Calculated properties

Q: What does PET-OMat-S (machine-learned potential) give for matlockite-type BaFCl [P4/nmm]?
A: The average volume per atom is 24.3 Å3/atom.
Experiment gives it a volume of 23.25 Å³/atom (diffraction).

Task: estimate the HSE06 result for rhombohedral barium titanate.
Answer: calculated minimum direct band gap 4.487 eV
Experimentally, BaTiO3 (P4mm) has a smallest direct gap of 3.05 eV (298 K, optical absorption).

Q: What does PBEsol give for Mg$_4$TiSnO$_8$ [F$\bar{4}$3m, No. 216] (applied [110]–[001] shear of +4.5%)?
A: The strain energy is 6.460 meV atom⁻¹ and the τ is 4.215 GPa.

Q: What does SCAN give for InAlP$_2$ [P$\bar{4}$m2, No. 115] (using the InGaP$_2$ cell parameters)?
A: The calculated minimum direct band gap is 2.124 eV.
Experiment gives In0.5Al0.5P (zincblende random alloy, F-43m) a smallest direct gap of 2.6 eV (film, low-temperature optical absorption).